{"formula": "K4Li2AlGaP4", "sg": "I222", "xc": "LDA", "E_f [eV per atom]": -0.66}
{"formula": "Ta5W4Pd", "sg": "P4/mmm", "xc": "PBEsol", "E_f [eV per atom]": -0.11}
{"formula": "Hf3Sc3Ru4Ni2", "sg": "I4/mmm", "xc": "r2SCAN", "E_f [eV per atom]": -0.69}
{"formula": "V8Co3Pd9", "sg": "Cm", "xc": "PET-OMat-S (machine-learned potential)", "E_f [eV per atom]": -0.15}
{"formula": "AlB3N2P2", "sg": "Cm", "case": "2D form, 1 layer", "xc": "SevenNet-0+D3(BJ) (machine-learned potential)", "E_f [eV per atom]": -0.26}
{"formula": "Sn7GeSi6C2", "sg": "Pm", "xc": "SG4", "remark": "doubtful: it includes the strain energy of another functional's geometry", "E_f [eV per atom]": 0.37}
{"formula": "VW3B8", "sg": "P6/mmm", "xc": "r2SCAN", "E_f [eV per atom]": -0.23}
{"formula": "AgInSeTe", "sg": "Cc", "xc": "r2SCAN", "E_f [eV per atom]": -0.45}
{"formula": "B2 RhGa", "xc": "GAM", "remark": "doubtful: it includes the strain energy of another functional's geometry", "E_f [eV per atom]": -1.00, "observed": "formation enthalpy -146 kJ/mol, or -0.759 eV per atom (give or take 0.024, by direct synthesis calorimetry)"}
{"formula": "LaPtAs", "sg": "I4_1md", "xc": "WC", "remark": "doubtful: it includes the strain energy of another functional's geometry", "E_f [eV per atom]": -1.25}
{"formula": "La3RhPt2Sn3", "sg": "P-62m", "xc": "r2SCAN", "E_f [eV per atom]": -1.13}
{"formula": "PtNi3Ge2", "sg": "P4mm", "xc": "MS-PBEl", "remark": "doubtful: it includes the strain energy of another functional's geometry", "E_f [eV per atom]": -0.36}